Calculated properties

crystal & symmetry & case & theory & remark & result & experiment \\
\hline
rhombohedral InAlO$_3$ & R32 & +2.25% uniaxial strain along [0001], other dimensions held & r²SCAN & - & conduction-band effective mass 0.28 m₀ & - \\
cubic V$_4$Ni$_4$PbSi$_3$ & P$\bar{4}$3m & - & PBE & - & magnetic moment 0.33 Bohr magnetons per atom & - \\
TlLiOS & P4/nmm & - & LDA & without LO-TO splitting & maximum zone-center phonon frequency (no LO-TO splitting) 526 cm⁻¹ & - \\
rhombohedral Pb$_4$Sn$_3$S$_5$Se$_2$ & R3m & -2% biaxial strain in the (0001) plane & PBE & - & computed band gap E$_g$ 0.00 eV & - \\
tetragonal Ga$_5$PAs$_4$ & I$\bar{4}$m2 & - & PBEsol & - & computed E$_g$^dir 0.670 eV & GaP0.2As0.8 (alloy, F-43m): band gap = 1.67 eV (polycrystal, 1e+17 carriers per cm³, 300 K, direct, electroreflectance) \\
rhombohedral IrAgCd$_4$Al$_2$ & R3m & at 20 GPa & PBEsol & - & mean atomic volume 15.3 Å^3/atom & - \\
Zn2PI & P-6m2 & - & PBEsol & - & mean atomic volume 20.4 Å^3/atom & - \\
Hf6CoNi3Si6 & Cm & +1.5% biaxial strain in the (001) plane & PBEsol & - & a-axis length 9.929 Å; cell parameter along the b axis 3.859 Å; lattice constant c 12.64 Å; density 10.11 g cm⁻³; mean nearest-neighbour distance 2.445 Å; minimum first-shell coordination distance d$_{min}$ of Si 2.265 Å & - \\
ZrHfN2 & P-6m2 & - & PET-OMat-S (machine-learned potential) & - & compression modulus 237 GPa & - \\
GaAl5PAs5 & Cm & - & MACE-MPA-0 (machine-learned potential) & - & polycrystalline shear modulus in the Voigt-Reuss-Hill approximation 36.53 GPa; E$_{VRH}$ 95.59 GPa; Poisson's ratio from the Hill-averaged bulk and shear moduli 0.308; calculated Vickers hardness (empirical relation) 5.516 GPa; longitudinal acoustic velocity (polycrystalline average) 5.985 km s⁻¹; polycrystalline transverse sound velocity 3.150 km s⁻¹ & - \\
PtPd2NiSi2 & P-4m2 & - & r²SCAN & doubtful: it includes the strain energy of another functional's geometry & formation energy from the elements -0.57 eV per atom & - \\
rhombohedral HfNb$_4$C$_2$N$_3$ & R3m & at 8 GPa & SevenNet-0 (machine-learned potential) & - & mean atomic volume 11.1 Å^3/atom & - \\
tetragonal pentaniobium trisilicide (Nb$_5$Si$_3$) & I4/mcm & +1% biaxial strain in the (001) plane & PBEsol & - & a-axis length 6.611 Å; lattice constant c 11.72 Å; density 7.117 g cm⁻³; mean nearest-neighbour distance 2.567 Å; minimum first-shell coordination distance d$_{min}$ of Nb 2.591 Å; maximum distance from Nb to its first-shell neighbors 3.226 Å & unstrained Nb5Si3 (β (T1), I4/mcm): a = 10.08, c = 5.077 Å; unstrained Nb5Si3 (β, tetragonal, I4/mcm): density = 7.2 g/cm³ (from X-rays) \\
tetragonal LaScGa$_2$O$_6$ & P4/mmm & - & RPBE & doubtful & hole conductivity effective mass (directional harmonic mean) 1.639 m₀ & - \\
TiW4Ru5 & P4/mmm & - & vdW-DF2 & - & DOS within ~0.2 eV of E$_F$ 0.944 states/eV per atom & - \\
monoclinic Zn$_2$BiNbN$_4$ & Pm & -0.75% biaxial strain in the (010) plane & PBEsol & - & mean atomic volume 13.0 Å^3/atom & - \\
cubic Ba$_2$TiSnO$_6$ & Fm$\bar{3}$m & - & MACE-MPA-0 (machine-learned potential) & - & polycrystalline shear modulus in the Voigt-Reuss-Hill approximation 92.74 GPa; E$_{VRH}$ 229.0 GPa; stiffness matrix element C11 255.3 GPa; stiffness matrix element C12 88.10 GPa; stiffness matrix element C44 99.39 GPa; Poisson's ratio from the Hill-averaged bulk and shear moduli 0.235 & - \\
rhombohedral CrNbCN & R3m & - & PBEsol & doubtful: it includes the strain energy of another functional's geometry & formation energy from the elements -0.60 eV per atom & - \\
orthorhombic La$_3$Os$_4$Fe$_4$B$_6$ & Fmm2 & - & PBEsol & - & computed band gap E$_g$ 0.00 eV & - \\
cubic Pt$_3$In & Pm$\bar{3}$m & on the lattice of Pt3Ag & LDA & - & compression modulus 304 GPa & - \\
monoclinic Zn$_2$Sn$_3$O$_8$ & C2/m & at 1.5 GPa & PBEsol & - & maximum distance from Sn to its first-shell neighbors 2.124 Å; (V − V$_0$)/V$_0$ -1.195 % & - \\
tetragonal ZrWTe$_8$ & P422 & on the lattice of TiWTe8 & HSE06 & - & computed band gap E$_g$ 0.00 eV & - \\
tetragonal cupric oxide (CuO) & P4$_2$/mmc & at 6 GPa & PBE & - & a-axis length 2.903 Å; lattice constant c 5.167 Å; density 6.069 g cm⁻³; mean nearest-neighbour distance 1.943 Å; minimum first-shell coordination distance d$_{min}$ of O 1.943 Å; maximum distance from O to its first-shell neighbors 1.943 Å & CuO (C2/c) at ambient pressure: density = 6.5 g/cm³ (298 K) \\
titanium nitride (TiN) & - & on the lattice of GaN & r²SCAN & - & stiffness matrix element C44 179.2 GPa; Poisson's ratio from the Hill-averaged bulk and shear moduli 0.229; longitudinal acoustic velocity (polycrystalline average) 10.34 km s⁻¹; polycrystalline transverse sound velocity 6.132 km s⁻¹; θ$_D$ from elastic constants 957.2 K & unstrained TiN (Fm-3m): Poisson's ratio = 0.25, longitudinal speed of sound = 9.4 km/s (Brillouin scattering), transverse speed of sound = 5.72 km/s (Brillouin scattering); unstrained TiN (cubic, Fm-3m): C44 = 163 GPa; unstrained TiN (rock-salt (B1), Fm-3m): Debye temperature = 636 K \\
NaCl-type lithium hydride & - & - & PBE+D3 & - & direction-averaged optical dielectric constant 4.511; directionally averaged long-wavelength refractive index 2.124; Δn (n$_e$ − n$_o$) 0.000 & electronic permittivity = 3.6 (low temperature), refractive index = 1.9 (prism indices at 436-589 nm extrapolated to infinite wavelength) \\
monoclinic Hf$_5$NbC$_6$ & C2/m & +1.2% biaxial strain in the (001) plane & PBE & - & DOS within ~0.4 eV of E$_F$ 0.190 states/eV per atom; strain-induced change in total energy 5.970 meV per atom; ⟨σ$_∥$⟩ (tension positive) 6.422 GPa & - \\
monoclinic Si$_5$GeSb$_8$ & Pm & - & PET-OMAD-S (machine-learned potential) & - & min. optical phonon freq. at Γ (imag. as negative) -30.24 cm⁻¹ & - \\
trigonal CaLa$_2$Zr & P$\bar{3}$m1 & - & r²SCAN & - & computed band gap E$_g$ 0.00 eV & - \\
rhombohedral Sc$_2$GaAlO$_6$ & R3 & - & PBEsol & - & a-axis length 5.103 Å; lattice constant c 13.74 Å; density 4.544 g cm⁻³; mean nearest-neighbour distance 1.945 Å; minimum first-shell coordination distance d$_{min}$ of Al 1.896 Å; maximum distance from Al to its first-shell neighbors 1.978 Å & - \\
trigonal Cd$_2$PI & P3m1 & +3% uniaxial strain along [11-20], other dimensions held & MACE-MPA-0 (machine-learned potential) & without LO-TO splitting & maximum zone-center phonon frequency (no LO-TO splitting) 292 cm⁻¹ & - \\
tetragonal Ga$_2$Al$_2$NSb$_3$ & P$\bar{4}$m2 & - & MACE-MPA-0 (machine-learned potential) & doubtful: it relaxed to a cell whose proportions differ from the given one's by over 8% & compression modulus 56 GPa & - \\
cubic HfO2 & Fm-3m & - & MS2 & - & hole conductivity effective mass (directional harmonic mean) 0.704 m₀ & - \\